First-principles data

HSE run on RhPd8 [I4/mmm] finished: E_form = 0.04 eV per atom
r²SCAN run on scheelite-type YAsO4 finished: incompressibility = 161 GPa; vs measured: bulk modulus = 149 GPa (powder, 295 K, synchrotron XRD in a diamond-anvil cell)
vdW-DF-cx run on Ba2Au3Ga4Ge [P-4m2], neutral Au vacancy defect (4-fold site), 30-atom simulation cell, with respect to the elemental phases (remark: doubtful: it includes the strain energy of another functional's geometry) finished: energy of formation = 1.08 eV
HSE run on GeSc2Te4 [I-4m2] finished: calculated Eg = 0.77 eV
HSE run on PtPdCu6 [P4/mmm], neutral Pd-on-Cu antisite (next to 8 Cu, 2 Pd and 2 Pt), 32-atom cell, from the pure elements (remark: doubtful: it includes the strain energy of another functional's geometry) finished: energy of formation = 0.20 eV
vdW-DF2 run on PtPd2Au [C2/m], (11-20) surface, 5.6 Å film finished: density of states within about 0.2 eV of the Fermi energy = 1.672 states/eV per atom
r2SCAN+rVV10 run on NaAuS2O8 [P2_1/c], neutral antisite S on the Au sublattice, 48-atom simulation cell finished: total spin moment ms of the cell = 1 μB, largest on-site spin moment = 0.249 μB
PET-MAD-S 1.6 (machine-learned potential) run on Ti4AuAg [P4/mmm], neutral antisite Ag on the Ti sublattice (next to 4 Ag and 8 Ti), 24-atom simulation cell, with respect to the elemental phases finished: energy of formation = 0.89 eV
r²SCAN run on CoIrF6 [R-3], Fe substituting for Co, 1 in 4 finished: density of states within about 0.4 eV of the Fermi energy = 0.422 states/eV per atom, spin polarisation of the electronic states near the Fermi level = -74.11 %, total spin moment ms of the cell = 17 μB, largest on-site spin moment = 4.074 μB
HSEsol run on BaZnOS(100) [Pca2_1], 12.5 Å slab finished: valence band maximum below the vacuum level = 4.94 eV
MACE-MPA-0+D3(BJ) (machine-learned potential) run on cubic SrSnO3 finished: average volume per atom = 13.6 Å3/atom; vs measured: SrSnO3 (Pnma): volume = 13.13 Å³/atom (diffraction)
LAK run on BaLaAl2Ge2 [P-3m1], neutral La vacancy defect, 54-atom simulation cell finished: density of states within about 0.4 eV of the Fermi energy = 0.416 states/eV per atom
HSE run on Mn2Ag13Bi6O18 [R3m], small pair separation (remark: doubtful: it includes the strain energy of another functional's geometry) finished: pair binding energy (negative = bound) = 1.661 eV
r²SCAN run on HgZn7Se8 [Pm], neutral Se vacancy defect (site 5 of 8), 32-atom simulation cell, with respect to the elemental phases finished: energy of formation = 2.30 eV
r²SCAN run on HfS2, Te on the S site in a sheet, 1 in every 24 substituted finished: lattice constant a = 3.662 Å, vertical distance between the top and bottom atoms = 3.404 Å, average distance from the dopant site to its 3 nearest neighbors = 2.898 Å, ΔA_atom/A_atom = 0.711 %
GGA-PBEsol run on Cs3YF6 [P-1], Se on the F site (site 1 of 3), 1 in every 18 substituted finished: total spin moment ms of the cell = 1 μB, largest on-site spin moment = 0.699 μB